Calculated properties

Formula & Space group & Case & Method & Remark & Result & experimental value \\
\hline
4H-SiC & P6$_{3}$mc, No. 186 & initial symmetry P63mc & PET-MAD-S 1.6 (machine-learned potential) & - & V/N 10.4 Å^3/atom & SiC (R3m): volume = 10.33 Å³/atom (diffraction) \\
orthorhombic SnSi$_{11}$ & C222, No. 21 & - & r²SCAN & - & unit-cell edge length a 2.717 Å; unit-cell edge length b 6.855 Å; lattice constant c 21.01 Å; crystallographic density D$_{x}$ 3.630 g/cm^3; average distance from each atom to its closest neighbor 2.494 Å; shortest Sn–X distance (X in the first shell) 2.717 Å & - \\
orthorhombic TiSiO$_{4}$ & Pmc2$_{1}$, No. 26 & - & PBEsol & without LO-TO splitting & ω$_{max}$(Γ) 1139 cm-1 & - \\
Zr & Fm-3m & - & PW91 & - & density of states N(E) averaged over approximately E$_{F}$ ± 0.2 eV 1.417 states/eV per atom; ⟨v$_{F}$⟩ 5.129 10⁵ m/s; intraband plasma frequency ω$_{p}$ (isotropic average) 6.920 eV; ⟨ρλ⟩ (orientational average) 5.683 10⁻¹⁶ Ω m² & - \\
tetragonal SrAg$_{2}$Zn$_{2}$ & I4/mmm, No. 139 & - & LDA & - & crystallographic density D$_{x}$ 7.223 g/cm^3; average distance from each atom to its closest neighbor 2.685 Å; unit-cell edge length a 4.422 Å; lattice constant c 10.21 Å; mean Zn-site bond distance (CN = 5) 2.553 Å & - \\
cubic diamond (C) & - & pressurized to 12 GPa & GW (G₀W₀@PBE) & - & calculated minimum direct band gap 7.438 eV & C (diamond, Fd-3m) at ambient pressure: smallest direct gap = 7.4 eV (298 K) \\
SiO2 & P6322 & at 6 GPa & HSE06@PBE & - & calculated minimum direct band gap 7.542 eV & SiO2 (P42/mnm) at ambient pressure: optical gap = 8.75 eV (single crystal, 290 K, optical absorption threshold) \\
NaAuBr2 & R-3m & - & PET-OMat-S (machine-learned potential) & - & V/N 26.2 Å^3/atom & - \\
trigonal Ba$_{2}$SbI & P3m1, No. 156 & - & PET-OMat-S (machine-learned potential) & without LO-TO splitting & ω$_{max}$(Γ) 108 cm-1 & - \\
orthorhombic NbW$_{2}$MoSe$_{8}$ & Pmm2, No. 25 & biaxially strained by +0.75% in the (010) plane & GFN1-xTB (tight binding) & - & calculated bandgap 0.00 eV & - \\
hexagonal Ag$_{2}$Hg & P-6m2, No. 187 & - & PBE & - & V/N 19.8 Å^3/atom & - \\
SiZr2TiO8 & I-4 & - & PBEsol & - & effective mass of electrons 2.23 m_e & - \\
hexagonal MgHfSi & P6$_{3}$/mmc, No. 194 & - & PET-MAD-S 1.6 (machine-learned potential) & - & V/N 17.5 Å^3/atom & - \\
monoclinic ordered Rb$_{0.4}$K$_{0.6}$Cl & C2/m, No. 12 & biaxially strained by +2% in the (001) plane & PBE0@PBE & - & calculated minimum direct band gap 7.279 eV & - \\
rhombohedral ordered Sn$_{0.5}$Si$_{0.5}$O$_{2}$ & R-3m, No. 166 & pressurized to 4 GPa & PBEsol & doubtful & hole conductivity effective mass (directional harmonic mean) 3.675 m_e & - \\
trigonal Li$_{2}$HfF$_{6}$ & P-31m, No. 162 & - & PBE & - & minimum optical phonon frequency ω$_{min}$ at the Γ point (imaginary modes negative) 162.1 cm-1; average high-frequency dielectric constant 2.264; long-wavelength refractive index n$_{∞}$ averaged over polarisation directions 1.505; birefringence (n$_{e}$ − n$_{o}$) 0.009 & - \\
tetragonal W$_{6}$RhPt & P4/mmm, No. 123 & biaxially strained by +2% in the (001) plane & MACE-MPA-0 (machine-learned potential) & - & E(ε) − E(0) 7.487 meV/atom; mean in-plane stress (negative in compression) 3.482 GPa & - \\
cubic BaF$_{2}$ & - & - & SevenNet-0 (machine-learned potential) & - & Hill-averaged shear modulus G$_{H}$ 26.28 GPa; E$_{VRH}$ 69.12 GPa; elastic modulus C$_{11}$ 97.13 GPa; elastic modulus C$_{12}$ 44.85 GPa; elastic modulus C$_{44}$ 26.38 GPa; Hill-averaged Poisson ratio 0.315 & shear modulus = 25.5 GPa (298 K, ultrasonic pulse superposition), Young's modulus = 66.03 GPa (surface modulus of uncoated optical substrate), C11 = 90.7 GPa (frankdicksonite, single crystal, 298 K), C12 = 40 GPa (300 K), C44 = 26 GPa (300 K), Poisson's ratio = 0.31 (fluorite) \\
trigonal ordered InSe$_{0.5}$S$_{0.5}$ & P-3m1, No. 164 & - & LDA & without LO-TO splitting & ω$_{max}$(Γ) 283 cm-1 & - \\
trigonal Sb$_{2}$AlP$_{3}$ & P-3m1, No. 164 & - & r²SCAN & - & density of states N(E) averaged over approximately E$_{F}$ ± 0.2 eV 0.316 states/eV per atom & - \\
orthorhombic Ta$_{2}$O$_{5}$ & Cmmm, No. 65 & initial symmetry P2/m & r²SCAN & - & energy relative to the Cmmm phase 0.00 meV/atom & - \\
trigonal CrHf$_{4}$NbN$_{6}$ & P-3m1, No. 164 & uniaxially strained by +2.4% along [0001] & PBEsol & - & unit-cell edge length a 3.126 Å; lattice constant c 15.28 Å; crystallographic density D$_{x}$ 12.11 g/cm^3; average distance from each atom to its closest neighbor 2.191 Å; shortest Nb–X distance (X in the first shell) 2.234 Å; first-shell Nb bond distance (max.) 2.234 Å & - \\
monoclinic ordered Si$_{0.5}$Ge$_{2.5}$N$_{4}$ & Pm, No. 6 & uniaxially strained by +0.75% along [001] & PBEsol & - & effective mass of electrons 0.29 m_e & - \\
HgCd3S2Se2 & P3m1 & +2% biaxial strain in the (0001) plane & HSE06@PBE & - & calculated minimum direct band gap 1.110 eV & - \\